{"formula": "LuWO4", "sg": "#13", "case": "external pressure of 5 GPa", "xc": "r²SCAN", "lowest ω_opt(Γ) (< 0 if imaginary) [cm-1]": 93.87}
{"formula": "Mg2Hg4TeSe5", "sg": "#8", "xc": "r²SCAN", "harmonic average of the effective mass of holes over crystal directions [m_0]": 0.160, "maximum zone-centre vibrational frequency of the computational cell [cm-1]": 287.0, "mixing enthalpy with respect to Imm2 MgHg2Te3 and Imm2 MgHg2Se3 [meV/atom]": 14.29}
{"formula": "NbWCr2", "sg": "#225", "xc": "PBEsol", "bulk elastic modulus [GPa]": 263}
{"formula": "Sc2TiMnAu8", "sg": "#139", "xc": "PBEsol", "remark": "without LO-TO splitting", "highest Γ-point phonon frequency [cm-1]": 256}
{"formula": "Al3NPAs", "sg": "#156", "case": "uniaxially strained by +1% along [1-100]", "xc": "CAM-B3LYP", "theoretical bandgap energy [eV]": 2.9}
{"formula": "Sr3In2As4", "sg": "#12", "xc": "PBEsol", "remark": "doubtful: the gap is so narrow that the bands may be crossed or inverted", "theoretical bandgap energy [eV]": 0.1}
{"formula": "Zr3SnO8", "sg": "Immm", "xc": "r²SCAN", "vt (polycrystal) [km/s]": 4.176, "Debye temperature ΘD from the average sound velocity [K]": 594.7}
{"formula": "Ag2CuSiTe4", "sg": "#121", "case": "uniaxially strained by +3% along [001]", "xc": "PBEsol", "remark": "without LO-TO splitting", "highest Γ-point phonon frequency [cm-1]": 319}
{"formula": "beta-krypton(II) fluoride", "case": "external pressure of 2 GPa", "xc": "DD-PBE0", "theoretical minimum direct band gap [eV]": 7.069}
{"formula": "W2TaMo3", "sg": "#35", "xc": "PBEsol", "N(E) within ~0.2 eV of EF [states/eV per atom]": 0.465, "Hill shear modulus [GPa]": 125.0, "Young's modulus E in the Hill approximation [GPa]": 326.6, "ħω_p (directional average) [eV]": 7.088, "(ρλ)_avg over directions [10⁻¹⁶ Ω m²]": 8.245, "Poisson's ratio (Voigt–Reuss–Hill average)": 0.306}
{"formula": "Ti3Nb2Pd", "sg": "#123", "xc": "HSE06", "theoretical bandgap energy [eV]": 0.0}
{"formula": "TaRh", "sg": "P4/mmm", "case": "on the lattice of TaPt", "xc": "r²SCAN", "lowest ω_opt(Γ) (< 0 if imaginary) [cm-1]": 120.2}
{"formula": "Ca3Ag2", "sg": "#164", "xc": "optPBE-vdW", "theoretical bandgap energy [eV]": 0.0}
{"formula": "ZrNbC", "sg": "#160", "xc": "PET-OMAD-S (machine-learned potential)", "ΔHf [eV atom⁻¹]": -0.6}
{"formula": "Sr2TaNbO7", "sg": "Cm", "case": "-4.5% biaxial strain in the (001) plane", "xc": "PBEsol", "theoretical minimum direct band gap [eV]": 4.331}
{"formula": "SnSi3", "sg": "#156", "case": "+1.5% biaxial strain in (0001), no Poisson relaxation", "xc": "B1WC", "theoretical bandgap energy [eV]": 0.7}
{"formula": "aluminium arsenide", "case": "+2% biaxial strain in (111), no Poisson relaxation", "experiment": "unstrained AlAs (zincblende, F-43m): smallest direct gap 3.14 eV (300 K, transmission)", "xc": "DSH", "theoretical minimum direct band gap [eV]": 2.613}
{"formula": "ScTaO4", "sg": "I41/a", "xc": "PBEsol", "lowest ω_opt(Γ) (< 0 if imaginary) [cm-1]": 73.50, "average ε∞": 5.431, "orientationally averaged refractive index in the long-wavelength limit": 2.330, "birefringence (ne − no)": -0.111}
{"formula": "Ti2VPd", "sg": "#131", "xc": "PBEsol", "remark": "without LO-TO splitting", "highest Γ-point phonon frequency [cm-1]": 331}
{"formula": "Sn4Ge7Si", "sg": "P3m1", "case": "-2% biaxial strain in the (0001) plane", "xc": "PBEsol", "N(E) within ~0.4 eV of EF [states/eV per atom]": 0.195, "average in-plane stress (tensile positive) [GPa]": -2.644}
{"formula": "Al2B4As3Sb3", "sg": "P3m1", "xc": "PBEsol", "ΔHf [eV atom⁻¹]": 0.1}
{"formula": "Ba2NF", "sg": "#166", "case": "(0001) biaxial strain, ε = +1.6%", "xc": "BLYP", "strain energy [meV/atom]": 4.004, "average in-plane stress (tensile positive) [GPa]": 1.602}
{"formula": "WPt5", "sg": "#189", "case": "+3% axial strain along [1-100] at fixed cross-section", "xc": "PBEsol", "N(E) within ~0.2 eV of EF [states/eV per atom]": 1.102, "strain energy [meV/atom]": 17.04, "uniaxial normal stress (compression negative) [GPa]": 11.38}
{"formula": "CuAl", "sg": "#221", "case": "(001) biaxial strain, ε = +0.8%", "experiment": "unstrained CuAl (C2/m): volume 14.03 Å³/atom (diffraction)", "xc": "LDA", "remark": "doubtful: the k-mesh, or the interpolation on it, may be too coarse", "cell volume per atom [Å³ per atom]": 12}
{"formula": "Hf3NbCN3", "sg": "#221", "xc": "PBEsol+DMFT", "maximum long-time d-shell magnetic moment in the paramagnetic phase [μB]": 0.139, "highest instantaneous on-site magnetic moment of the d electrons [μB]": 1.614, "ratio of the quasiparticle effective mass to the band mass": 1.085}
{"formula": "TaIrSi", "sg": "#216", "case": "uniaxially strained by -4.5% along [111]", "xc": "BEEF-vdW", "theoretical bandgap energy [eV]": 0.7}
{"formula": "Si7C", "sg": "#38", "case": "-3% biaxial strain in (010), no Poisson relaxation", "xc": "HSE06", "theoretical bandgap energy [eV]": 0.0}
{"formula": "BaSrAs2", "sg": "#187", "xc": "LAK", "theoretical bandgap energy [eV]": 0.7}
{"formula": "Mg2TaN3", "sg": "#15", "xc": "PBEsol", "remark": "without LO-TO splitting", "highest Γ-point phonon frequency [cm-1]": 796}
{"formula": "ScCoNi2B2", "sg": "#66", "xc": "PBEsol", "cell volume per atom [Å³ per atom]": 10}
{"formula": "ceria (CeO2)", "sg": "Fm-3m", "experiment": "volume 13.20 Å³/atom (diffraction)", "xc": "r²SCAN+D3(BJ)", "cell volume per atom [Å³ per atom]": 13}
{"formula": "Zr3ScAg4Ga4", "sg": "C2/m", "xc": "HISS", "N(E) within ~0.4 eV of EF [states/eV per atom]": 0.456, "mixing enthalpy with respect to P63/mmc ScAgGa and P63/mmc ZrAgGa [meV/atom]": -3.784}